## Ru<sub>4</sub>YGe<sub>2</sub> (No. 136)
r²SCAN results
average volume per atom: 16.0 Å³ per atom

## Ir<sub>3</sub>WY<sub>2</sub> (No. 166), (02-21) facet
r²SCAN results
surface energy γ: 2.28 J m⁻²

## Sn<sub>3</sub>HfO<sub>8</sub> (No. 65)
r²SCAN results
bulk modulus B<sub>0</sub>: 212 GPa

## AlReSi (No. 129), neutral Al vacancy (V<sub>Al</sub>)
r²SCAN results
remark: unsure
change in net magnetic moment per vacancy: 0.00 μ_B

## α-ZnP<sub>2</sub> (No. 96)
evGW0 results
calculated electronic band gap: 2.35 eV
observed: band gap 2.14 eV (300 K, indirect absorption edge)

## NbHf<sub>3</sub>Si<sub>6</sub>As<sub>2</sub> (No. 2), (001) facet
the study of adsorption in HSE06+D4 (starting from r2SCAN's structures) results
hydrogen adsorption energy E<sub>ads</sub> at the HSE06-D4 level: -0.13 eV
energy of adsorption of OH from the D4-corrected HSE06 hybrid functional: 0.44 eV
HSE06-D4 adsorption energy of H relative to that of OH: -0.57 eV

## Ni<sub>6</sub>Co<sub>14</sub>Li (No. 164)
r²SCAN results
formation energy from the elements: 0.01 eV/atom

## AlMo<sub>2</sub>C MAX phase, neutral Al vacancy (V<sub>Al</sub>)
r2SCAN with the RPA's correction results
formation energy of a neutral Al vacancy including the random phase approximation correction: 2.19 eV

## Ge<sub>3</sub>Te<sub>2</sub>O<sub>12</sub> (No. 148), (10-11) facet
r²SCAN results
valence band maximum below the vacuum level: 8.91 eV

## Li2ZnF4 (R-3), (21-31) surface
r²SCAN results
surface energy γ: 0.44 J m⁻²

## MgCu<sub>2</sub>SiTeSe<sub>3</sub> (No. 8)
r2SCAN+rVV10 results
formation energy from the elements: -0.54 eV/atom

## Ca3Y2GeS4 (Cm), (20-3) surface
r²SCAN results
remark: may be polar
surface energy γ: 0.64 J m⁻²

## CaSiN<sub>2</sub> (No. 19)
r2SCAN+U ΔSCF, scaled to measurement results
estimated position of the lowest-energy 4f–5d absorption of trivalent cerium: 2.78 eV

## Th<sub>2</sub>TeSe (No. 166)
r2SCAN+rVV10 results
density: 9.73 g/cm³
cohesive energy per atom: 5.94 eV/atom
density of states at the Fermi level: 0.75 per eV per atom

## HfGa<sub>2</sub>Se<sub>4</sub> (No. 160)
r²SCAN results
density: 5.78 g/cm³
ΔE vs. competing phases: 0 meV per atom
cohesive energy per atom: 4.23 eV/atom

## WFeN<sub>2</sub> (No. 194), (10-13) facet
r²SCAN results
surface energy γ: 2.43 J m⁻²

## LiCo15(TeO3)8F16 (P1)
r2SCAN+U results
remark: the magnetic order is undecided
largest atom-resolved magnetic moment: 3.02 μ_B
magnetisation μ<sub>0M</sub>: 0.03 T
energy change from FM to the most stable non-FM ordering: -10 meV per magnetic atom

## Ba7LaCo3FeMo4O24 (R3m)
r²SCAN results
bulk modulus B<sub>0</sub>: 148 GPa

## KBa<sub>5</sub>B<sub>3</sub>O<sub>9</sub>Te (No. 140), H interstitial (H<sub>i</sub>)
r2SCAN, against HSE06's band edges results
donor transition level below the conduction band minimum: 1.79 eV
E<sub>A</sub> − E<sub>V</sub>: 0.38 eV
depth of the defect's deepest level from the nearer band edge: 0.38 eV
formation energy of interstitial H⁺ with the Fermi level at the valence band maximum: 0.98 eV

## CsHf<sub>12</sub>Ga<sub>3</sub>C<sub>6</sub>Bi<sub>6</sub> (No. 189)
r2SCAN+rVV10 results
net spin moment: 0.00 Bohr magnetons per atom

## NaLiV2Mo2O12 (C2/m)
r2SCAN+rVV10 results
average volume per atom: 12.2 Å³ per atom

## SnSb<sub>2</sub>Te (No. 160)
r2SCAN+rVV10 results
average volume per atom: 31.9 Å³ per atom

## Zr4Sb2O (I4/mmm), (110) surface
r²SCAN results
surface energy γ: 0.92 J m⁻²

## AgZr<sub>2</sub>H<sub>3</sub> (No. 129), (102) facet
r²SCAN results
surface energy γ: 1.45 J m⁻²